ordered Ge0.8Si0.2 in C2/m, #12; PBE; lattice constant a: 6.988 Å; b-axis lattice constant: 4.037 Å; lattice constant c: 16.59 Å
CoAl4 in R-3m, Mn substituting for Co, 25% Mn; PBE; lattice constant a: 2.824 Å; lattice constant c: 32.47 Å; average distance from the dopant site to its 6 nearest neighbors: 2.531 Å; per-atom volume change ΔV/V0: 0.846 %
MoReS4 in Cm, #8, freestanding sheet, 1 layer; PBE+D3(BJ); vacuum work function: 4.48 eV
AlIn2F9 in P-3m1; PET-MAD-S 1.6 (machine-learned potential); bulk modulus B: 108 GPa
Ga2AlAs3 in Pm, neutral As vacancy (site 5 of 6), 24-atom cell, from the pure elements; PET-OMAD-S+D3(BJ) (machine-learned potential); E_f: 2.94 eV
ordered Ge0.5Si0.5O2 in P-421m, #113, (100) surface plane, 4.4 Å film; PBE; EA: 4.07 eV
SrHfNi2Sb2 in R3m, neutral Sr vacancy, 24-atom cell, from the pure elements; PET-OMat-S (machine-learned potential); E_f: 2.59 eV
InGa5N6 in P3m1, #156; r2SCANh; calculated maximum bandgap in the neighbourhood of the Fermi energy: 1.846 eV; calculated gap between the highest occupied and lowest unoccupied levels: 1.846 eV
hexagonal LaCl3 in P63/m, (0001) surface, 4.4 Å film; HSE06@PBE; calculated minimum direct band gap: 7.264 eV [experiment: bulk LaCl3 (P63/m): band gap = 7.0 eV]
YAlN2 in R3m, #160, (11-20) surface plane, 3.4 Å film; PBE; surface energy γ: 0.84 J m-2
ordered W0.75Mo0.25Si2 in Cmmm, #65, neutral Mo_W (site 1 of 2), 36-atom cell, from the pure elements; r2SCAN; E_f: -0.48 eV
VCrBr5Cl, freestanding sheet; PBEsol (remark: doubtful: the cell and its end members may not have kept one structure); E_mix (reference: VCrCl6 and VCrBr6 sheets of the same type): 0.418 meV/atom